| Formula | Space group | System | Method | Theoretical smallest direct gap [eV] | experiment |
|---|---|---|---|---|---|
| ordered ZnS$_{0.2}$Se$_{0.8}$ | R3m, rhombohedral | - | mBJ | 2.858 | ZnS0.2Se0.8 (P63mc): band gap 2.84 eV (nanostructure, UV-vis absorption edge) |
| Al$_3$PAs$_2$ | I$\bar{4}$m2, tetragonal | biaxially strained by -2% in the (001) plane | DFT-HSE06 | 2.597 | - |
| InS (indium sulfide) | R$\bar{3}$m, rhombohedral | - | DFT (LDA) | 0.536 | InS (β, orthorhombic): smallest direct gap 2.58 eV |
| RbScHgBr$_6$ (rubidium scandium mercury bromide) | P312, trigonal | - | TM | 2.334 | - |